Simulation summary

Within LAK, Mg3LaY2Ag3 (Amm2) is found to have a calculated band gap of 0.0 eV. Within LDA, Cs₄PtO₄ (cesium platinum oxide) (C2/m) is found to have a calculated band gap of 0.0 eV. Within AM05, Lu3ScH4O4Se4 (Cm) is found to have a calculated band gap of 1.8 eV. Within HSE06, the (101̄0) surface of CuSe₂ (copper selenide) (P6₃/mmc) (film thickness 9.8 Å) is found to have a calculated band gap of 0.0 eV. As measured, bulk CuSe2 (Pa-3) has a band gap of 0 eV (a metal, no gap).